{"formula": "CoNi3Mn2", "sg": "P3m1", "xc": "HSEsol", "remark": "doubtful: the cell isn't fully relaxed", "net spin moment [Bohr magnetons per atom]": 2.03}
{"formula": "CoNiAgIr", "sg": "Pmm2", "case": "on the lattice of CoNiAgCu", "xc": "HSE", "net spin moment [Bohr magnetons per atom]": 0.97}
{"formula": "IrWO5", "sg": "I4mm", "xc": "OFR2", "net spin moment [Bohr magnetons per atom]": 0.31}
{"formula": "CdHg2Mn2O5", "sg": "R3m", "xc": "LDA", "net spin moment [Bohr magnetons per atom]": 0.93}
{"formula": "Ni5Tl", "sg": "Cmmm", "xc": "HSE", "remark": "doubtful: the cell isn't fully relaxed", "net spin moment [Bohr magnetons per atom]": 0.64}
{"formula": "triiron aluminide", "sg": "Fm-3m", "case": "(001) biaxial strain, ε = +2%", "xc": "LDA", "remark": "doubtful: the run may have ended in a false, metastable or unconverged electronic or spin state", "net spin moment [Bohr magnetons per atom]": 0.87, "lab value": "unstrained Fe3Al (Fm-3m): saturation moment per atom 1.3 μB"}
{"formula": "SrCr2C2", "sg": "I4/mmm", "case": "+0.5% biaxial strain in the (001) plane", "xc": "HSE", "net spin moment [Bohr magnetons per atom]": 0.97}
{"formula": "CoCu5", "sg": "P4/mmm", "case": "+2.25% uniaxial strain along [001]", "xc": "optB88-vdW", "net spin moment [Bohr magnetons per atom]": 0.27}
{"formula": "ZrFe4Au", "sg": "F-43m", "case": "(001) biaxial strain, ε∥ = -1.5%, ε⊥ = 0", "xc": "HISS", "net spin moment [Bohr magnetons per atom]": 1.74}
{"formula": "HfMnRu2", "sg": "P4/mmm", "case": "same cell size and shape as NbMnRu2", "xc": "GGA-PBEsol", "net spin moment [Bohr magnetons per atom]": 0.82}
{"formula": "FeCo2Mg4", "sg": "I4/mmm", "xc": "r²SCAN", "remark": "doubtful: it relaxed to a cell whose proportions differ from the given one's by over 8%", "net spin moment [Bohr magnetons per atom]": 0.83}
{"formula": "NiPtBr6", "sg": "R-3", "xc": "HSE", "remark": "not the ground state", "net spin moment [Bohr magnetons per atom]": 0.25}
{"formula": "V4Fe3Co3Al2", "sg": "I4/mmm", "xc": "GGA-PBEsol", "net spin moment [Bohr magnetons per atom]": 0.34}
{"formula": "K2NbRuO6", "sg": "P4/mmm", "xc": "HSE", "net spin moment [Bohr magnetons per atom]": 0.30}
{"formula": "Gd3AlO", "sg": "P-4m2", "xc": "r²SCAN", "net spin moment [Bohr magnetons per atom]": 0.00}
{"formula": "RbFeSe2", "sg": "C2/c", "case": "(010) biaxial strain, ε = +1.6%", "xc": "r2SCAN+rVV10", "net spin moment [Bohr magnetons per atom]": 0.00}
{"formula": "manganous oxide", "sg": "Cmc2_1", "xc": "SCAN+rVV10", "net spin moment [Bohr magnetons per atom]": 0.00}
{"formula": "Rh3CuNi4", "sg": "P4/mmm", "xc": "r²SCAN", "net spin moment [Bohr magnetons per atom]": 0.75}
{"formula": "NbVCo2Sb2", "sg": "P-4m2", "xc": "optB86b-vdW", "net spin moment [Bohr magnetons per atom]": 0.33}
{"formula": "NiO", "sg": "R-3m", "xc": "WC+U", "net spin moment [Bohr magnetons per atom]": 0.00}
{"formula": "Bi3FeO", "sg": "Pm-3m", "xc": "r²SCAN", "remark": "not the ground state; doubtful", "net spin moment [Bohr magnetons per atom]": 0.52}
{"formula": "Mn2CoAl", "sg": "F-43m", "case": "-3% biaxial strain in the (110) plane", "xc": "r2SCAN+rVV10", "remark": "doubtful: the run may have ended in a false, metastable or unconverged electronic or spin state", "net spin moment [Bohr magnetons per atom]": 2.00, "lab value": "unstrained Mn2CoAl (F-43m): saturation moment per atom 0.515 μB (polycrystal, 5 K, SQUID VSM magnetisation)"}
{"formula": "Ti6Al2C", "sg": "Fm-3m", "xc": "MS-PBEl", "net spin moment [Bohr magnetons per atom]": 0.24}
{"formula": "Heusler FeCo2Ge", "sg": "Fm-3m", "xc": "AM05+SOC", "net spin moment [Bohr magnetons per atom]": 1.37, "lab value": "saturation moment per atom 1.427 μB (polycrystal, 1.8 K, VSM)"}